## ZnNiF6 (space group R-3)
r2SCAN+U results
K/G: 1.31
speed of longitudinal sound waves: 4.65 km/s
shear wave velocity: 2.86 km/s
Debye sound velocity v_D: 3.16 km/s
Debye temperature T_D: 422 K
κ_L,min: 1.2 W/m-K

## RbIn(SeO3)2 (space group Pnma)
r2SCAN shifted to the HSE06 gap results
real part of the refractive index for E ∥ a at 589 nm: 1.80
refractive index for 589 nm light polarised parallel to the b-axis: 1.84
n (E ∥ c, λ = 589 nm): 1.74

## PdPt4Zn5 (space group P4/mmm)
r²SCAN results
average Bader volume of Pd: 16.5 Å3
average Bader volume of Pt: 18.2 Å3
average Bader volume of Zn: 10.3 Å3

## Sm3NiGaS7 (space group P6_3, No. 173)
r²SCAN results
atomic volume: 21.2 Å³ per atom

## Tm3Ru2Ge3 (space group Cmcm)
r²SCAN results
EFG tensor eigenvalue V_zz for Ru: -6.08 ×10²¹ V/m²
ruthenium electric field gradient (EFG) asymmetry parameter: 0.55
modulus of the ruthenium nuclear quadrupole coupling e²Qq/h: 67.6 MHz
highest ν_NQR(Ru): 19.3 MHz

## Pu3GeC (space group P63/mmc)
r²SCAN results
density of states at the Fermi level with spin-orbit coupling: 1.14 per eV per atom

## EuRhF6 (space group P-1, No. 2)
r²SCAN results
DOS effective mass m_d* of the conduction band: 13 mₑ
conduction band effective density of states N_c at room temperature: 1.1e+21 per cm³
CB1–CB2 separation within the CBM spin channel: 2.31 eV
ΔE from CBM to opposite-spin CBM: 2.39 eV
hole mass: 5.1 mₑ
hole DOS mass m_dh: 5.2 mₑ

## Pb2SnSe3 (space group Immm, No. 71)
r2SCAN shifted to the HSE06 gap + SOC results
calculated onset–gap separation (E_onset − E_gap): 0.01 eV
direct absorption onset at α = 10 μm⁻¹: 0.76 eV
linear absorption coefficient (direct transitions, 589 nm): 53 per μm
ideal solar conversion efficiency of a 0.5 micron thick PV cell without phonon-assisted absorption: 4.9 %

## ScNiPdAu (space group I-4m2, No. 119)
r²SCAN results
ε″ (interband, 0.5 eV): 8.8
ε″ (interband, 0.75 eV): 21
ε″ (interband, 1 eV): 27
ε″ (interband, 1.25 eV): 27
ε″ (interband, 1.5 eV): 31
ε″ (interband, 2 eV): 23

## NiRh3Ga (space group Cmcm, No. 63)
r²SCAN results
site-resolved magnetic moment (Ni): 0.81 μ_B

## GaCrTe3 (space group Pnma, No. 62)
r2SCAN+rVV10 results
K/G: 1.72
speed of longitudinal sound waves: 2.98 km/s
shear wave velocity: 1.71 km/s
Debye sound velocity v_D: 1.90 km/s
Debye temperature T_D: 183 K
κ_L,min: 0.37 W/m-K

## Li5AsS4Br2 (space group Amm2)
r²SCAN results
modulus of the bromine nuclear quadrupole coupling e²Qq/h: 38.0 MHz
highest ν_NQR(Br): 20.7 MHz

## Cu2PdGa (space group P4/mmm, No. 123)
r²SCAN results
ε″ (interband, 0.5 eV): 43
ε″ (interband, 0.75 eV): 45
ε″ (interband, 1 eV): 25
ε″ (interband, 1.25 eV): 14
ε″ (interband, 1.5 eV): 11
ε″ (interband, 2 eV): 13

## BaAgAu2Zn (space group I-4m2)
r²SCAN results
EFG tensor eigenvalue V_zz for Zn: 0.59 ×10²¹ V/m²
zinc electric field gradient (EFG) asymmetry parameter: 0.00
modulus of the zinc nuclear quadrupole coupling e²Qq/h: 1.74 MHz
highest ν_NQR(Zn): 0.521 MHz

## C4H20I8N2O4Sb2 (space group P2_1/c, No. 14)
r2SCAN+rVV10 results
atomic volume: 16.2 Å³ per atom
observed: volume = 16.30 Å³/atom (85 K, diffraction)

## LiNp4O12 (space group P-1)
r²SCAN results
net spin moment μ_S from a spin-orbit calculation: 0.93 μB per formula unit

## PtCu2Au (space group P4/mmm)
r²SCAN results
platinum 5d density of states at the Fermi energy per eV per platinum atom: 0.24
copper 3d density of states at the Fermi energy per eV per copper atom: 0.14
gold 5d density of states at the Fermi energy per eV per gold atom: 0.070

## GdCo3B2 (space group P6/mmm, No. 191)
r²SCAN results
DOS at the Fermi level: 0.34 per eV per atom

## Sc2Mg2Hf (space group I4/mmm, No. 139)
r²SCAN results
average Bader charge of Sc: 1.04 e
average Bader charge of Mg: -0.33 e
average Bader charge of Hf: -1.43 e

## C18H26CuN4O4S2 (space group P-1)
r2SCAN+rVV10 results
average Bader charge of N: -1.31 e
average Bader charge of H: 0.10 e
average Bader charge of Cu: 1.13 e
average Bader charge of C: 0.04 e
average Bader charge of O: -1.40 e
average Bader charge of S: 3.25 e

## Ca5Ge3H (space group I4/mcm, No. 140)
r²SCAN results
average Bader volume of Ca: 15.4 Å3
average Bader volume of Ge: 41.8 Å3
average Bader volume of H: 13.0 Å3

## CaHf4Se8 (space group R-3m, No. 166)
r2SCAN+rVV10 results
ε″ (interband, 3 eV): 4.8
ε″ (interband, 5 eV): 6.2

## Na2InPuBr8 (space group P2/m)
r2SCAN+U results
average Bader charge of Na: 0.88 e
average Bader charge of In: 1.55 e
average Bader charge of Pu: 1.97 e
average Bader charge of Br: -0.66 e

## BaCuIn4 (space group Pmma, No. 51)
r²SCAN results
unscreened free-carrier plasma energy ħω_p: 4.31 eV
smallest principal Drude plasma energy ħω_p: 2.92 eV
lowest plasmon energy: 10.61 eV
−Re(ε)/Im(ε) at a wavelength of 633 nm: 0.21
solar absorptance α_s (opaque): 32 %
VLT (10 nm film): 14 %

## ZrPN3 (space group C2/c, No. 15)
HSE06 results
calculated E_g (direct): 3.62 eV
calculated SOC-corrected band gap: 3.17 eV

## CsCd2F6 (space group P-31m)
r²SCAN results
atomic volume: 21.2 Å³ per atom

## Sc2Mg3Ag (space group Pmm2)
r²SCAN results
atomic volume: 22.0 Å³ per atom

## FeNi3Pt (space group P-1)
r²SCAN results
average Bader volume of Fe: 10.2 Å3
average Bader volume of Ni: 10.8 Å3
average Bader volume of Pt: 16.9 Å3

## CsGeH3 (space group Pnma, No. 62)
r²SCAN results
EFG tensor eigenvalue V_zz for Cs: -0.98 ×10²¹ V/m²
cesium electric field gradient (EFG) asymmetry parameter: 0.20
modulus of the cesium nuclear quadrupole coupling e²Qq/h: 0.081 MHz
highest ν_NQR(Cs): 0.017 MHz
EFG tensor eigenvalue V_zz for Ge: -14.5 ×10²¹ V/m²
germanium electric field gradient (EFG) asymmetry parameter: 0.09

## SrPtCuAs2 (space group P4/nmm)
r²SCAN results
reflectivity at 450 nm: 29 %
reflectivity at 550 nm: 32 %
reflectivity at 633 nm: 49 %
reflectivity at 650 nm: 52 %

## HfPd2Au2 (space group C2/m, No. 12)
r²SCAN results
Drude plasma energy ħΩ_p: 4.16 eV
root-mean-square Fermi velocity: 5.08 ×10⁵ m/s
electrical resistivity times electron MFP: 15.3 ×10⁻¹⁶ Ω m²
minimum plasma frequency: 3.58 eV
largest principal plasma frequency: 4.64 eV
best-axis ρλ: 11.5 ×10⁻¹⁶ Ω m²

## Sc2TiPt3 (space group Immm, No. 71)
r²SCAN results
elastic tensor component C44: 79.0 GPa
elastic tensor component C55: 35.9 GPa
elastic tensor component C66: 72.7 GPa